formula & symmetry & system & theory & remark & result & experimental value \\
\hline
CsLu₇Se₁₁ & Cmce & - & r2SCAN+D3 & - & calculated least direct gap 1.92 eV & - \\
La₄FeSb₂Se₁₀ & Pbcm & - & GGA-PBE & - & calculated band gap 0.16 eV & - \\
siderite (FeCO3) & R-3c & - & r²SCAN & - & bulk modulus 125 GPa & bulk modulus 120 GPa (siderite, 298 K) \\
chalcopyrite AgGaS2 & I-42d & on the r2SCAN structure & HSE & - & calculated band gap 2.25 eV & band gap 2.6 eV \\
hcp Sc & P6₃/mmc & - & r2SCAN+rVV10 & - & cohesive energy 4.21 eV per atom & cohesive energy 3.9 eV per atom (hcp) \\
SrBi2O6 & P-31m & - & HSE & - & lattice constant a 5.546 Å; lattice constant c 5.399 Å & a = 5.541, c = 5.34 Å (diffraction) \\
Cs2In2(Te4O10)(TeO3)2 & P-1 & on the r2SCAN structure & HLE17 & - & calculated least direct gap 3.65 eV & - \\
La3S4 & I-43d & - & MS2 & - & formation energy -2.33 eV/atom & formation enthalpy -401 kcal/mol (298 K) \\
zinc-blende AlP & - & - & GGA-PBE & - & isotropic shear modulus 46.9 GPa; isotropic Young's modulus 118 GPa; isotropic Poisson's ratio 0.261; elastic constant C11 125 GPa; elastic constant C12 61.1 GPa; elastic constant C13 61.1 GPa & - \\
B2 IrAl & Pm3̄m & - & r2SCAN0 & - & volume 13.1 Å³/atom & - \\
CoP2 & P21/c & - & BLYP & - & volume 14.0 Å³/atom & - \\
CdSiP2 & I-42d & - & HSE06+D3 & the highest of several in any direction & LO phonon at Γ 539 cm⁻¹ & - \\